{"compound": "K2EuSiSe5", "space_group": "P21/c", "method": "B3LYP", "unit cell dimension a [angstrom]": 12.039, "b-axis length [angstrom]": 10.256, "cell length c [angstrom]": 9.240, "β [deg]": 91.34}
{"compound": "Sr2CdGe2OS6", "space_group": "P-421m", "method": "LAK", "theoretical energy band gap [eV]": 3.11, "measured": "band gap 2.95 eV (optical)"}
{"compound": "wurtz-stannite AgCd2GaS4", "method": "BEEF-vdW", "E_f [eV/atom]": -0.60}
{"compound": "SmAlO3", "space_group": "Pnma", "method": "rVV10", "polycrystalline shear modulus G [GPa]": 110, "polycrystalline elastic modulus E [GPa]": 274, "ν_iso": 0.247, "elastic stiffness constant C11 [GPa]": 276, "elastic stiffness constant C12 [GPa]": 104, "elastic stiffness constant C13 [GPa]": 104, "measured": "shear modulus 123 GPa (perovskite, isotropic aggregate)"}